Calculated properties

Compound & Space group & Functional & Remark & Enthalpy of formation [eV/atom] & expt. \\
\hline
GeBi₂Se₄ & R-3m, rhombohedral & DFT-LDA & - & -0.32 & - \\
alpha-V2O5 & Pmmn & r2SCAN+D3(BJ) & - & -2.45 & formation enthalpy = -1550 kJ/mol (298 K, Kubaschewski thermochemical tables) \\
MgYPt2Si2 & P-3m1 & r2SCAN meta-GGA & - & -1.02 & - \\
MgY₂S₃ & P-3m1, trigonal & GGA-PBEsol & - & -1.91 & - \\
Ba₄Pb₂HfO₈ & I4/mmm, tetragonal & SevenNet-0 (machine-learned potential) & - & -2.36 & - \\
HfGeTe & P4/nmm, tetragonal & HSE06 hybrid DFT & doubtful: it includes the strain energy of another functional's geometry & -0.78 & - \\
La2YIn3Te6 & C2/m & HSE06 hybrid DFT & - & -1.21 & - \\
Cs4Re6Se13 & C2/c & AM05 & doubtful: it includes the strain energy of another functional's geometry & -0.72 & - \\